GeBi4Te7 (P-3m1, No. 164), uniaxially strained by -0.5% along [0001]
functional: rev-vdW-DF2
volume: 33 Å³/atom

InAlPBi (R3m, No. 160), -1.5% (0001) biaxial strain
functional: LDA
volume: 27 Å³/atom

Mg6AlSn (P-6m2, No. 187)
functional: r²SCAN
volume: 21 Å³/atom

CoNiSi4 (P4/mmm, No. 123), uniaxially strained by -1% along [001]
functional: PET-OMat-S (machine-learned potential)
volume: 13 Å³/atom

strontium titanate (SrTiO3) (P4mm, No. 99)
functional: PET-OMat-S (machine-learned potential)
volume: 12 Å³/atom
experiment: SrTiO3 (Pm-3m): volume = 11.85 Å³/atom (diffraction)

ordered Mg0.5Zn0.5O (Cm, No. 8), +2% (100) biaxial strain
functional: r²SCAN
volume: 12 Å³/atom

rutile titanium dioxide (P42/mnm, No. 136), uniaxially strained by -1.5% along [001]
functional: GFN1-xTB (tight binding)
volume: 9 Å³/atom
experiment: unstrained TiO2 (P42/mnm): volume = 10.41 Å³/atom (diffraction)

Ba2ZrNbO6 (P4/mmm)
functional: GGA-PBEsol
volume: 14 Å³/atom

ordered HfSn0.5Si0.5O4 (I-4m2, No. 119), +3% (001) biaxial strain
functional: LAK
volume: 13 Å³/atom

magnesium germanium nitride (MgGeN2) (P3m1, No. 156), +3% (0001) biaxial strain
functional: PET-OMAD-S (machine-learned potential)
volume: 13 Å³/atom

TiMo (Cmmm, No. 65), +0.5% (001) biaxial strain
functional: AM05
volume: 16 Å³/atom

CSi3 (P-4m2), at 9 GPa
functional: GFN1-xTB (tight binding)
volume: 15 Å³/atom

ordered VSi0.5Ge1.5 (Amm2, No. 38)
functional: RPBE
volume: 15 Å³/atom

ordered Ba0.5Sr0.5HfO3 (P4/mmm, No. 123)
functional: LDA
volume: 14 Å³/atom

ordered Zr0.5Ti0.5O2 (P4/mmm, No. 123)
functional: rigid-ion Morse (force field)
volume: 11 Å³/atom

tetragonal zirconia, -1.2% (001) biaxial strain
functional: CHGNet 0.3.0 (machine-learned potential)
volume: 12 Å³/atom
experiment: unstrained ZrO2 (P42/nmc): volume = 11.16 Å³/atom (diffraction)